LaScIn$_6$ in P4/mmm, No. 123, (001) in-plane biaxial strain of +3.6%, no out-of-plane cell relaxation | DFT (PBE) (remark: doubtful) | density of states within about 0.2 eV of the Fermi energy 0.511 states/eV per atom
ordered In$_{0.5}$Ga$_{0.5}$N in P3m1, No. 156, [11$\bar{2}$0], [1$\bar{1}$00] shear strain component = +1.5% | DFT (PBEsol) (remark: doubtful: the gap is so narrow that the bands may be crossed or inverted) | calculated band gap 0.13 eV; vs measured: In0.5Ga0.5N (alloy, wurtzite, P63mc): band gap = 1.75 eV (film, 295 K, optical absorption)
BaZrSe3 in P63/mmc, on the lattice of BaZrS3 | DFT (PBEsol) | mean NN distance 2.777 angstrom | average of the 2 shortest interatomic distances from the Se site 2.625 angstrom
Mn5Si3-type pentatitanium trisilicide | DFT (PBE) | cell volume per atom 15.5 Å³ per atom; vs measured: volume = 15.57 Å³/atom (diffraction)
AuInSn$_2$ in P4mm, No. 99 | PET-OMAD-S (machine-learned potential) | lowest q = 0 optical phonon frequency ν$_{opt}$ (minus sign if imaginary) 29.88 cm-1
NbMoO$_5$ in Amm2, No. 38, -1.5% [001] uniaxial strain | DFT (r2SCAN) | total magnetic moment per atom 0.13 μ_B/atom
ordered W$_{0.5}$Mo$_{0.5}$Se$_{0.5}$Te$_{1.5}$ in P3m1, No. 156, -1% biaxial strain parallel to (0001) | rev-vdW-DF2 (remark: doubtful) | directional harmonic mean hole mass ⟨1/m$_h$*⟩⁻¹ 1.838 m_e
cadmium tin arsenide in R$\bar{3}$m, No. 166 | DFT-LDA | bulk modulus B 77 GPa
ilmenite-type zinc metagermanate in R$\bar{3}$, No. 148, at 4.5 GPa | PBE+D3(BJ) | calculated direct gap E$_g$,dir 2.715 eV
Lu2YAlO6 in I4/m, on the lattice of Lu2ScAlO6 | revPBE | calculated band gap 3.38 eV
SnReSe$_4$ in P$\bar{6}$m2, No. 187, +1.6% biaxial strain parallel to (0001) | DFT (r2SCAN) | calculated band gap 0.00 eV
wurtzite indium arsenide in P6$_3$mc, No. 186, [1$\bar{1}$00], [11$\bar{2}$0] shear strain component = +1.5% | DFT (PBEsol) (remark: without LO-TO splitting) | highest phonon wavenumber at q = 0 (without LO–TO splitting) 218 cm-1; vs measured: InAs (P63mc): highest zone-centre phonon = 217.2 cm⁻¹ (nanostructure, 78 K, Raman scattering)